{"formula": "Sr2CuO2Cl2", "sg": "I4/mmm", "xc": "HSEsol", "unit-cell parameter a [Å]": 3.923, "unit cell dimension c [Å]": 15.528, "experimental value": "a = 3.975, c = 15.618 Å (diffraction)"}
{"formula": "trigonal Mn2ZnAs2", "sg": "P-3m1", "xc": "HSE06+D3", "remark": "D3 may have made this false", "calculated smallest valence-to-conduction band separation at the same k-point [eV]": 1.30}
{"formula": "t-ZrO2", "xc": "DFT-PBE", "unit-cell parameter a [Å]": 3.621, "unit cell dimension c [Å]": 5.283, "experimental value": "a = 3.599, c = 5.159 Å (powder X-ray diffraction)"}
{"formula": "paraelectric SbSI", "xc": "OFR2", "elastic modulus C33 [GPa]": 24.5, "elastic modulus C44 [GPa]": 18.8, "elastic modulus C66 [GPa]": 8.3}
{"formula": "SmPO4", "sg": "P21/c", "xc": "DFT (LDA)", "static dielectric constant": 10.9, "experimental value": "static permittivity 11.1 (ceramic, microwave frequency)"}
{"formula": "lacunar spinel AlV4S8", "sg": "F-43m", "xc": "PBE+D3", "unit-cell parameter a [Å]": 9.523, "experimental value": "a = 9.656 Å (X-ray powder diffraction)"}
{"formula": "skutterudite RhSb3", "xc": "BLYP", "shear modulus of a randomly oriented polycrystal [GPa]": 46.3, "Young's modulus (isotropic average) [GPa]": 114, "isotropic transverse contraction ratio": 0.234, "elastic modulus C11 [GPa]": 144, "elastic modulus C12 [GPa]": 35.3, "elastic modulus C13 [GPa]": 35.3}
{"formula": "langasite-type Sr3Ga3TaSi2O14", "xc": "B3LYP", "electronic contribution to the dielectric constant": 3.08}